BeLa₂Sb₂Te (P6̄m2) by PET-OMat-S (machine-learned potential) -> formation energy per atom -0.6 eV atom⁻¹
PbSrTi2O6 (P4mm) by MACE-MPA-0+D3(BJ) (machine-learned potential) -> formation energy per atom -3.0 eV atom⁻¹
CuInCr₄S₈ (F4̄3m) by MACE-MPA-0 (machine-learned potential) -> formation energy per atom -0.7 eV atom⁻¹
Au₃Sn (Pm3̄m) by PBEsol -> formation energy per atom 0.0 eV atom⁻¹
Ni₃Au₃Sn₂ (Pm) by PBE (remark: doubtful: it includes the strain energy of another functional's geometry) -> formation energy per atom 0.0 eV atom⁻¹
GeSi₄C₅ (P3m1) by PET-OMat-S (machine-learned potential) -> formation energy per atom -0.1 eV atom⁻¹
ScYLu₂O₆ (R32) by PBEsol -> formation energy per atom -3.5 eV atom⁻¹
alpha-CsPbI₃ by r2SCAN (remark: doubtful: it includes the strain energy of another functional's geometry) -> formation energy per atom -1.3 eV atom⁻¹ [lab value: CsPbI3 (Pnma): formation enthalpy = -538.9 kJ/mol (solution calorimetry in DMSO)]
AsPF₁₀ (P1̄) by SevenNet-l3i5 (machine-learned potential) (remark: doubtful: it includes the strain energy of another functional's geometry) -> formation energy per atom -2.3 eV atom⁻¹
NbW₂MoSi₈ (P2/m) by PET-MAD-S 1.6 (machine-learned potential) -> formation energy per atom -0.4 eV atom⁻¹
YAlPAs (R3m) by SCAN -> formation energy per atom -0.9 eV atom⁻¹
RuIr₂NbO₈ (Cmm2) by MACE-MPA-0 (machine-learned potential) -> formation energy per atom -1.4 eV atom⁻¹
Sc₄AlN₅ (R3̄m) by r2SCAN -> formation energy per atom -2.0 eV atom⁻¹
ZrPtGe (F4̄3m) by PBE -> formation energy per atom -1.0 eV atom⁻¹
Ba₆GeSnO₂ (P4/mmm) by LDA -> formation energy per atom -1.5 eV atom⁻¹
WRuIrPt (Pmm2) by MACE-MPA-0 (machine-learned potential) -> formation energy per atom -0.2 eV atom⁻¹